DFT results

PET-OMAD-S (machine-learned potential) predicts that pseudowollastonite-type SrSiO3 (-1.6% biaxial strain parallel to (100)) (remark: without LO-TO splitting) has a top zone-centre optical mode of 1124 cm-1.
HSE12s gives BaMn2Sb2 (No. 139) (remark: not the ground state; doubtful: it relaxed to a cell whose proportions differ from the given one's by over 8%; without LO-TO splitting) a top zone-centre optical mode of 191 cm-1.
hybrid DFT (HSE06) predicts that Pd2Tl3 (No. 164) (-1.6% biaxial strain parallel to (10-10)) (remark: without LO-TO splitting) has a top zone-centre optical mode of 161 cm-1.
r2SCAN+D3(BJ) gives Ti2Rh2BiAs (No. 115) (remark: without LO-TO splitting) a top zone-centre optical mode of 292 cm-1.
SG4 gives AlO (No. 44) (cell parameters taken from GaO) (remark: without LO-TO splitting) a top zone-centre optical mode of 625 cm-1.
HISS gives Ca2SnO4 (Pbam) (+3% biaxial strain in the (001) plane) (remark: without LO-TO splitting) a top zone-centre optical mode of 635 cm-1.
DFT-PBEsol gives AuBiAs (No. 156) (remark: without LO-TO splitting) a top zone-centre optical mode of 151 cm-1.
DFT (r2SCAN) gives Ca2HgNSb (P4/mmm) (remark: without LO-TO splitting) a top zone-centre optical mode of 423 cm-1.
DFT (r2SCAN) predicts that IrPTe (No. 198) (remark: without LO-TO splitting) has a top zone-centre optical mode of 384 cm-1.
PET-MAD-S 1.6+D3(BJ) (machine-learned potential) predicts that InGaSTe (No. 164) (remark: without LO-TO splitting) has a top zone-centre optical mode of 290 cm-1.
DFT (r2SCAN) predicts that BeCdHgTe3 (Cm) (remark: without LO-TO splitting) has a top zone-centre optical mode of 431 cm-1.
EAM (force field) predicts that CoAl (No. 198) (remark: without LO-TO splitting) has a top zone-centre optical mode of 332 cm-1.
DFT (r2SCAN) predicts that MoPt3 (No. 166) (remark: without LO-TO splitting) has a top zone-centre optical mode of 237 cm-1.
DFT-PBEsol gives LiIrSe2 (No. 166) (remark: without LO-TO splitting) a top zone-centre optical mode of 213 cm-1.
EAM (force field) gives Zr5Co (No. 123) ([100], [001] shear strain component = +3%) (remark: without LO-TO splitting) a top zone-centre optical mode of 218 cm-1.
MACE-MPA-0 (machine-learned potential) predicts that TiCuAu (No. 107) (remark: without LO-TO splitting) has a top zone-centre optical mode of 241 cm-1.
rigid-ion Morse (force field) predicts that orthorhombic perovskite MgTiO3 (remark: without LO-TO splitting) has a top zone-centre optical mode of 830 cm-1. Experimentally, MgTiO3 (R-3) has a highest zone-centre phonon of 714 cm⁻¹ (powder, 293 K, Raman spectroscopy).
DFT (r2SCAN) predicts that Hf2GeSiO8 (No. 12) (remark: without LO-TO splitting) has a top zone-centre optical mode of 846 cm-1.
PET-OMat-S (machine-learned potential) gives RuSn2 (I4/mcm) (+1.6% biaxial strain in the (100) plane, other dimensions held) (remark: without LO-TO splitting) a top zone-centre optical mode of 197 cm-1.
DFT-PBEsol predicts that CsHgZn3As3 (No. 25) (remark: without LO-TO splitting) has a top zone-centre optical mode of 205 cm-1.
DFT (r2SCAN) gives CaFePtSi2 (I-4m2) (remark: without LO-TO splitting) a top zone-centre optical mode of 411 cm-1.
DFT (r2SCAN) predicts that BiFeB2O6 (R-3) (remark: not the ground state; without LO-TO splitting) has a top zone-centre optical mode of 1231 cm-1.
DFT (r2SCAN) gives HfPtNiSi2 (No. 119) (remark: without LO-TO splitting) a top zone-centre optical mode of 550 cm-1.
optB88-vdW predicts that GeIBr2 (No. 12) (at 8 gigapascals) (remark: without LO-TO splitting) has a top zone-centre optical mode of 314 cm-1.
DFT (r2SCAN) predicts that CaIrSi3 (I4mm) (remark: without LO-TO splitting) has a top zone-centre optical mode of 380 cm-1.
PET-MAD-S 1.6+D3(BJ) (machine-learned potential) gives SrZnO2 (No. 62) (remark: without LO-TO splitting) a top zone-centre optical mode of 658 cm-1.
DFT-PBEsol predicts that RbScS2O8 (No. 164) (remark: without LO-TO splitting) has a top zone-centre optical mode of 1243 cm-1.
hybrid DFT (HSE06) gives VCr3B2 (No. 42) (under uniaxial strain of -0.8% in the [001] direction) (remark: without LO-TO splitting) a top zone-centre optical mode of 710 cm-1.
DFT (r2SCAN) gives MgZnTe2 (No. 115) (-0.75% biaxial strain parallel to (001)) (remark: without LO-TO splitting) a top zone-centre optical mode of 305 cm-1.
DFT-PBEsol predicts that Sr3Ti2SnO9 (No. 164) (under uniaxial strain of -3.6% in the [11-20] direction) (remark: without LO-TO splitting) has a top zone-centre optical mode of 848 cm-1.
PET-OMat-S (machine-learned potential) gives Cd4Se3Te (No. 160) (remark: without LO-TO splitting) a top zone-centre optical mode of 183 cm-1.
r2SCAN+D3(BJ) predicts that Hf2Ti2SSe7 (No. 156) (+2% biaxial strain parallel to (0001)) (remark: without LO-TO splitting) has a top zone-centre optical mode of 310 cm-1.